Calculated properties

| Crystal | Symmetry | System | Method | Calculated E_gap [eV] | expt. |
|---|---|---|---|---|---|
| Hf3Ag2AuZn6 | No. 71 | - | DFT-HSE06 | 0.00 | - |
| HfSn3Zr4N2 | No. 69 | same cell size and shape as HfTi3Zr4N2 | HSE03 | 0.00 | - |
| AsAt3 | R-3 | at 1.5 GPa | HSE06+D3 | 1.99 | - |
| tetragonal germanium(IV) oxide | - | +2.4% [110] uniaxial strain | DFT-PBEsol | 1.49 | unstrained GeO2 (rutile, P42/mnm): band gap 4.68 eV (10 K, optical absorption) |
| ordered Mg0.5Zn0.5Se | No. 156 | - | mTASK | 3.49 | - |
| cubic niobium-three-tin | - | -1.6% [001] uniaxial strain | DFT (LDA) | 0.00 | unstrained Nb3Sn (A15, Pm-3n): band gap 0 eV (a metal, no gap) |
| CsRbSn2O3 | No. 166 | under biaxial strain of -0.8% in the (10-10) plane | DFT-PBEsol | 0.93 | - |
| TiSi3C4 | No. 115 | - | DD-r2SCANH | 1.92 | - |
| wurtzite ZnS | P63mc | - | MGGAC | 3.41 | band gap 3.91 eV (2H, 2 K, gap at Gamma) |
| ZrNbV4 | F-43m | -0.5% uniaxial strain along [111] | DFT-HSE06 | 0.00 | - |
| tetragonal lanthanum orthoniobate | - | - | DFT-HSE06 | 5.78 | LaNbO4 (monoclinic fergusonite, C2/c): band gap 4.35 eV (powder, UV-vis diffuse reflectance) |
| ordered BaCaSi0.5Ge0.5Te4 | No. 6 | - | DD-RSH-CAM | 1.45 | - |